| crystal | symmetry | case | expt. | functional | remark | bulk modulus K [GPa] |
|---|---|---|---|---|---|---|
| AgMgLi2 | P4/mmm | (1,1) superlattice | - | SevenNet-0 (machine-learned potential) | - | 32 |
| Al3SbAs2 | P3m1 | - | - | PET-OMAD-S (machine-learned potential) | - | 61 |
| H2CaCdO2Cl2 | P3m1 | (1,1) superlattice | - | PBE | - | 31 |
| RuMo2TiCN | Imm2 | (1,1) superlattice | - | PET-OMAD-S (machine-learned potential) | - | 232 |
| NbYBe2SiGe | P-3m1 | (2,2) superlattice | - | PET-OMAD-S (machine-learned potential) | - | 129 |
| Cu3NiIr2Co2 | P1 | (2,2) superlattice | - | MACE-MPA-0 (machine-learned potential) | - | 196 |
| Eu2STe | P4/mmm | - | - | PET-OMat-S (machine-learned potential) | - | 41 |
| Zn2Hg2Se2TeS | P3m1 | (1,1) superlattice | - | Stillinger-Weber (force field) | - | 67 |
| ZB GaAs | - | - | bulk modulus 75.5 GPa | GFN1-xTB (tight binding) | - | 56 |
| NbTaSrLi2O7 | P4/mmm | (2,2) superlattice | - | SevenNet-l3i5 (machine-learned potential) | - | 109 |
| Na2Cs2TeS | P4mm | (1,1) superlattice | - | PBE | - | 17 |
| MnAlSi | P4/nmm | - | - | SevenNet-0 (machine-learned potential) | - | 133 |
| Al2GaInAs3Sb | P1 | (1,1) superlattice | - | PET-MAD-S 1.6 (machine-learned potential) | - | 60 |
| SnGeS2Se2 | P3m1 | (1,1) superlattice | - | r²SCAN+D3(BJ) | - | 36 |
| Sn4Cu2AuPd | P2/m | (1,1) superlattice | - | PET-MAD-S 1.6 (machine-learned potential) | - | 83 |
| Zn4TeSeS2 | Pm | 2 + 2 superlattice | - | Stillinger-Weber (force field) | - | 88 |
| FeMnC2O6 | R32 | (2,2) superlattice | - | CHGNet 0.3.0 (machine-learned potential) | not the ground state | 72 |
| fluorite-type SrCl2 | - | - | bulk modulus 36.2 GPa | PBE | - | 35 |
| Cd2ZnMgSe4 | Pc | (2,2) superlattice | - | MACE-MPA-0+D3(BJ) (machine-learned potential) | - | 49 |
| Co3SiGe | P-6m2 | 1 + 1 superlattice | - | PET-OMat-S (machine-learned potential) | - | 175 |
| AlGaScInO6 | R3 | (1,1) superlattice | - | LDA | - | 216 |
| PtAs2 | C2/c | - | PtAs2 (cubic pyrite, Pa-3): bulk modulus 224 GPa (powder, synchrotron X-ray diffraction in diamond anvil cell) | PBE | - | 88 |
| NbYO4 | P2/c | - | - | MACE-MPA-0 (machine-learned potential) | - | 143 |
| Ga2Al2Ba | Fmmm | (3,3) superlattice | - | PET-OMAD-S (machine-learned potential) | - | 49 |
| Pb3CdSe4 | C2/m | - | - | GFN1-xTB (tight binding) | - | 72 |
| Zn2HgCdTe4 | P3m1 | (1,1) superlattice | - | MACE-MPA-0 (machine-learned potential) | - | 39 |
| In4P2SbAs | Pmm2 | (1,1) superlattice | - | PET-MAD-S 1.6 (machine-learned potential) | - | 56 |
| TaLiNCl | P-6m2 | - | - | PET-MAD-S 1.6 (machine-learned potential) | - | 76 |
| NbTaC | P3m1 | - | - | PET-OMat-S (machine-learned potential) | - | 220 |
| Ni2SnBi | P-6m2 | 1 + 1 superlattice | - | PBEsol | - | 117 |
| SnZrSrBaO6 | Pmm2 | (2,2) superlattice | - | rigid-ion Morse (force field) | - | 167 |
| NiCoAsP | P3m1 | (1,1) superlattice | - | SevenNet-0 (machine-learned potential) | - | 167 |